1. reedmergnerite (NaSi3BO8): r²SCAN, at 300 K with vibrations volume 11 Å³/atom [measured: volume 11.30 Å³/atom (diffraction)]
2. rhombohedral dibismuth tritelluride: MS2 volume 35 Å³/atom [measured: volume 33.95 Å³/atom (diffraction)]
3. rock-salt ZrN (Fm-3m): r²SCAN-L volume 12 Å³/atom [measured: volume 11.99 Å³/atom (diffraction)]
4. Ce15B8N25 (R-3c): BLYP volume 13 Å³/atom [measured: volume 13.38 Å³/atom (diffraction)]
5. K2Sn2S5 (C2/c): rev-vdW-DF2 volume 26 Å³/atom
6. t-sodium tetrathioantimonate: r²SCAN+rVV10 volume 23 Å³/atom [measured: volume 23.39 Å³/atom (diffraction)]
7. cementite (Fe3C) (Pnma): r²SCAN+rVV10 volume 10 Å³/atom [measured: volume 9.67 Å³/atom (100 K, diffraction)]
8. scheelite-type hafnium germanate: DFT-LDA volume 10 Å³/atom [measured: volume 10.34 Å³/atom (diffraction)]